In1 Nb3 Zn2 [#123]
functional: r2SCAN-L
average volume per atom: 17.2 Å3/atom

D019 Fe3Ga, ε_biax = -0.8% in the (10-10) plane
functional: PET-OMat-S (machine-learned potential)
minimum optical phonon frequency ω_min at the Γ point (imaginary modes negative): 123.8 cm-1

Cu2 Ge1 S2 Se1 [#44], ε_biax = +1% in the (001) plane
functional: DFT (r2SCAN)
average volume per atom: 19.5 Å3/atom

Au3In4 [R-3m]
functional: rev-vdW-DF2
theoretical energy gap: 0.00 eV

chalcopyrite AGSe [#122]
functional: DFT-LDA
average volume per atom: 23.6 Å3/atom
experimental value: volume = 24.42 Å³/atom (diffraction)

Al2 Cu1 Ni1 Pt2 [#160], shear strain of +2.25% between the [1-100] and [11-20] directions
functional: hybrid DFT (HSE06)
average DOS within approximately ±0.2 eV of the Fermi level: 0.298 states/eV per atom
strain energy per atom: 0.206 meV/atom
shear stress: 0.143 GPa

Cl2 La1 Se2 [#12]
functional: r2SCAN+D3(BJ)
remark: doubtful: the gap is so narrow that the bands may be inverted
reciprocal of the direction-averaged inverse hole effective mass: 5.415 m0

tantalum(IV) sulfide (TaS2) [#166], shear strain of +4.5% between the [11-20] and [1-100] directions
functional: rVV10
average DOS within approximately ±0.2 eV of the Fermi level: 0.540 states/eV per atom
mean Fermi velocity ⟨v_F⟩: 5.025 10⁵ m/s
strain energy per atom: 7.260 meV/atom
shear stress: 2.561 GPa

Ga2 Sb2 Se1 Te5 [#8]
functional: r2SCAN+D3(BJ)
minimum optical phonon frequency ω_min at the Γ point (imaginary modes negative): 15.93 cm-1

Cd1 Hg1 Se2 [#26]
functional: PET-OMat-S (machine-learned potential)
formation energy: -0.40 eV atom⁻¹

Cs1 P1 Sn1 [#160]
functional: DD-RSH-CAM
theoretical energy gap: 1.06 eV

Ag1 Ga2 Ti1 [#123]
functional: OFR2
formation energy: -0.28 eV atom⁻¹

C1 Mn3 Zn1 [#221], +2.4% biaxial strain in (110), no Poisson relaxation
functional: MACE-MPA-0 (machine-learned potential)
minimum optical phonon frequency ω_min at the Γ point (imaginary modes negative): 140.2 cm-1

Al7 Mo1 [#10]
functional: WC
average DOS within approximately ±0.2 eV of the Fermi level: 0.508 states/eV per atom

Ba2ScSbO6 [Fm-3m], +2.25% biaxial strain in the (001) plane, other dimensions held
functional: PET-OMAD-S (machine-learned potential)
strain energy per atom: 13.89 meV/atom
half-trace of the in-plane stress tensor (compression negative): 6.746 GPa

Be5Se2Te3 [I-4m2]
functional: sX-LDA
average volume per atom: 19.4 Å3/atom

Ge1 Si4 Sn1 [#156]
functional: DFT (PBEsol)
average volume per atom: 22.6 Å3/atom

As3 Ga4 In1 N2 [#160]
functional: hybrid DFT (HSE06)
remark: doubtful: it includes the strain energy of another functional's geometry
formation energy: -0.14 eV atom⁻¹

Rh1 Ta2 W1 [#225]
functional: PET-OMat-S (machine-learned potential)
average volume per atom: 16.6 Å3/atom

Ba1 Pd1 Sr3 [#221]
functional: TPSS
remark: doubtful
average DOS within approximately ±0.2 eV of the Fermi level: 0.860 states/eV per atom

Cl2 I4 K2 Sn1 [#12]
functional: PBE0
minimum optical phonon frequency ω_min at the Γ point (imaginary modes negative): -26.71 cm-1

cadmium nitride (Cd3N2) [#12]
functional: DFT (r2SCAN)
density: 8.014 g/cm3
mean NN distance: 2.277 angstrom
unit-cell parameter a: 15.18 angstrom
b lattice parameter: 3.477 angstrom
unit cell dimension c: 8.784 angstrom
lattice parameter β (conventional cell): 101.6 °
experimental value: Cd3N2 (Ia-3): density = 7.67 g/cm³

Ca1 Hf1 Pt2 [#123]
functional: WC
average DOS within approximately ±0.2 eV of the Fermi level: 0.535 states/eV per atom
mean Fermi velocity ⟨v_F⟩: 5.618 10⁵ m/s

Ba2 Bi2 O2 S1 Te2 [#12]
functional: DFT (r2SCAN)
remark: doubtful
reciprocal of the direction-averaged inverse hole effective mass: 0.426 m0